Simulation summary

HISS run on Mo₂TaC₂ (R-3m, rhombohedral) finished: electronic DOS in a window of about ±0.2 eV centered on the Fermi energy = 0.345 states/eV per atom
WC run on InBi (P63/mmc) finished: electronic DOS in a window of about ±0.2 eV centered on the Fermi energy = 0.577 states/eV per atom, average Fermi velocity = 8.057 10⁵ m/s
r2SCAN meta-GGA run on Hg8Cd2SeS5Te4 (Cm) finished: E_form = -0.22 eV atom⁻¹
r²SCAN+D3(BJ) run on Li₄H₁₆Sb₃PC₄O₁₂ (P1, triclinic) finished: E_form = -1.02 eV atom⁻¹
r2SCAN meta-GGA run on Zr₆C (P-31m, trigonal) finished: electronic DOS in a window of about ±0.2 eV centered on the Fermi energy = 0.772 states/eV per atom, VRH shear modulus G = 55.51 GPa, Young's modulus (Voigt–Reuss–Hill average) = 141.4 GPa, single-crystal elastic constant C11 = 183.9 GPa, single-crystal elastic constant C12 = 64.30 GPa, single-crystal elastic constant C13 = 64.31 GPa
r2SCAN meta-GGA run on Ti4MoC2N3 (R3m) (remark: doubtful: it includes the strain energy of another functional's geometry) finished: E_form = -1.28 eV atom⁻¹
r2SCAN meta-GGA run on NiB4 (R-3m), +0.8% biaxial strain in the (0001) plane finished: lattice strain perpendicular to the (0001) planes = -0.486 %
TM run on GaPd₂Mg₂ (Immm, orthorhombic) (remark: doubtful: it includes the strain energy of another functional's geometry) finished: E_form = -0.54 eV atom⁻¹
WC run on LuIn2 (P6/mmm) (remark: doubtful: it includes the strain energy of another functional's geometry) finished: E_form = -0.35 eV atom⁻¹
AM05 run on Pt₈Nb₃Ta (Immm, orthorhombic) finished: electronic DOS in a window of about ±0.4 eV centered on the Fermi energy = 0.465 states/eV per atom
DFT (PBEsol) run on SnAg₄Sr (F-43m, cubic) finished: E_form = -0.26 eV atom⁻¹
HSE06+D3 run on carbon bisulfide (CS₂) (Cmce, orthorhombic), P = 1.5 GPa finished: computed direct band gap = 3.725 eV, harmonic mean of the directional hole effective masses = 1.045 mₑ
r2SCAN meta-GGA run on MoNb₃As₆ (Cm, monoclinic), P = 3 GPa finished: electronic DOS in a window of about ±0.2 eV centered on the Fermi energy = 0.344 states/eV per atom
TM run on C₁₈H₁₂Br₄ (P-1, triclinic) finished: computed electronic band gap = 1.41 eV
DFT (PBEsol) run on CdZnGe₂P₂As₂ (C2, monoclinic), shear strain of +3% between the [010] and [100] directions finished: average electron effective mass = 0.04 mₑ
MACE-MPA-0 (machine-learned potential) run on Mg₈SeTe₇ (Pmm2, orthorhombic) (remark: without LO-TO splitting) finished: highest phonon wavenumber at q = 0 (without LO–TO splitting) = 265 cm^-1
HSE06 hybrid DFT run on AgAl2AsSe2 (I-4m2) finished: volume = 24.2 Å³ per atom
PET-OMAD-S (machine-learned potential) run on Hg6SSe2Te3 (Pmm2) finished: volume = 31.1 Å³ per atom
MGGAC run on ScNiO3 (R3c) finished: electronic DOS in a window of about ±0.2 eV centered on the Fermi energy = 0.139 states/eV per atom, spin polarization near the Fermi level = 100 %, max. atomic spin moment ms = 1.046 μB
r2SCAN meta-GGA run on AuCu₃S₂ (R32, rhombohedral), +1.5% [0001] uniaxial strain finished: computed direct band gap = 1.516 eV
r2SCAN meta-GGA run on Ni₄LaMg (F-43m, cubic), +3% (001) biaxial strain finished: calculated density = 7.283 g/cm^3, average distance from each atom to its closest neighbor = 2.592 Å, shortest Mg nearest-neighbour distance = 2.850 Å, longest Mg bond length in the first coordination shell = 3.091 Å, lattice strain perpendicular to the (001) planes = -3.304 %
HSE06 hybrid DFT run on CuCo₂Ti₃ (P4/mmm, tetragonal) finished: volume = 13.2 Å³ per atom
DFT-LDA run on Au₂SrSiS₄ (I222, orthorhombic) finished: computed electronic band gap = 1.21 eV
DFT (PBEsol) run on CdCoC4N4Se4 (I-4) finished: E_form = 0.31 eV atom⁻¹
DFT (PBEsol) run on GaCdTiMg (Pmmm, orthorhombic) finished: incompressibility = 87 GPa
r2SCAN meta-GGA run on alpha-PbO2 (Pbcn), at 4 GPa finished: volume = 13.3 Å³ per atom; vs expt.: PbO2 (Pbcn) at ambient pressure: volume = 13.49 Å³/atom (diffraction)
HISS run on D022 niobium trialuminide, shear strain of +1.5% between the [100] and [001] directions finished: electronic DOS in a window of about ±0.2 eV centered on the Fermi energy = 0.113 states/eV per atom, strain energy Es = 1.355 meV atom⁻¹, shearing stress = 1.856 GPa
GFN1-xTB (tight binding) run on B20 cobalt monosilicide, -1.5% (110) biaxial strain finished: strain energy Es = 4.946 meV atom⁻¹, average in-plane normal stress (+ tensile, − compressive) = -4.677 GPa
r2SCAN meta-GGA run on MnAlSb₂O₈ (Cmmm, orthorhombic), at the lattice parameters of CrMnSb₂O₈ finished: max. atomic spin moment ms = 3.761 μB
DFT (PBEsol) run on SnGd₄PTe₂ (Cmmm, orthorhombic), P2/m configuration, 62% heteroatomic pairs finished: net magnetic moment μ = 3.46 μB/atom
r2SCAN meta-GGA run on W₃TiSi₂C₆ (P3m1, trigonal) finished: calculated density = 8.354 g/cm^3, average distance from each atom to its closest neighbor = 1.960 Å, lattice constant a = 3.156 Å, c = 16.77 Å, ⟨d⟩ from the W site to its 4 NNs = 2.039 Å
DFT (PBEsol) run on H₆InGaN₂F₆ (Cm, monoclinic), +2% (001) biaxial strain, out-of-plane dimension fixed finished: strain energy Es = 1.319 meV atom⁻¹, average in-plane normal stress (+ tensile, − compressive) = 1.737 GPa